DFT results

Y6OsInSn (Immm)
functional: DFT-r2SCAN
formation energy from the elements: -0.49 eV/atom

ScTi3N5 (Cm)
functional: r2SCAN+rVV10
formation energy from the elements: -1.83 eV/atom

KGd2CuMo4O16 (C2/c)
functional: DFT-r2SCAN
formation energy from the elements: -2.47 eV/atom

silica (I-42d)
functional: DFT-PBE
formation energy from the elements: -2.76 eV/atom
experimental value: SiO2 (α-quartz): formation enthalpy = -910.7 kJ/mol (298 K, assessed for consistency with phase equilibria)

sodium orthoborate (Pmmn)
functional: DFT-r2SCAN
formation energy from the elements: -2.11 eV/atom

HfSn2O6 (P-31m)
functional: r2SCANh
formation energy from the elements: -2.42 eV/atom

Zr2Nb3GaSn3 (P63/mcm)
functional: DFT-PBE
formation energy from the elements: -0.34 eV/atom

C4Cl4 (P-1)
functional: r2SCAN+rVV10
formation energy from the elements: 0.22 eV/atom
experimental value: C6Cl6 (P21/c): formation enthalpy = -127.6 kJ/mol (298 K, quoted from CRC Handbook)

HgSnF8 (P-1)
functional: optB86b-vdW
formation energy from the elements: -1.67 eV/atom

Ba3RhH5 (I4/mcm)
functional: DFT-r2SCAN
formation energy from the elements: -0.48 eV/atom

Pt3Tl2Sn (P63/mmc)
functional: r2SCAN+rVV10
formation energy from the elements: -0.22 eV/atom

BaIn2 (P6/mmm)
functional: DFT-r2SCAN
formation energy from the elements: -0.60 eV/atom

NbSeCl (P-3m1)
functional: vdW-DF-cx
formation energy from the elements: -1.20 eV/atom

BaGeB2O6 (P1)
functional: DFT-r2SCAN
formation energy from the elements: -2.55 eV/atom

RbScSe2 (P63/mmc)
functional: r2SCAN+rVV10
formation energy from the elements: -1.87 eV/atom

LiAg2VS4 (P-42m)
functional: DFT-r2SCAN
formation energy from the elements: -0.74 eV/atom

ScNi2Zn2Ge (P6/mmm)
functional: DFT-PBE
formation energy from the elements: -0.44 eV/atom

Mg2B6O11 (C2)
functional: r2SCAN0
formation energy from the elements: -2.74 eV/atom

Hf5GaSn2 (I4/mcm)
functional: DFT-PBE
formation energy from the elements: -0.42 eV/atom

VCuAl (Imma)
functional: DFT-r2SCAN
formation energy from the elements: -0.15 eV/atom

Ca2YF7 (Immm)
functional: DFT-r2SCAN
formation energy from the elements: -4.26 eV/atom

Tl2PdTe2 (Pbam)
functional: r2SCAN+rVV10
formation energy from the elements: -0.36 eV/atom

Na5Li(O2)3 (R3m)
functional: DFT-r2SCAN
formation energy from the elements: -1.18 eV/atom

Cs2PdSe4 (C2/m)
functional: r2SCAN+rVV10
formation energy from the elements: -0.82 eV/atom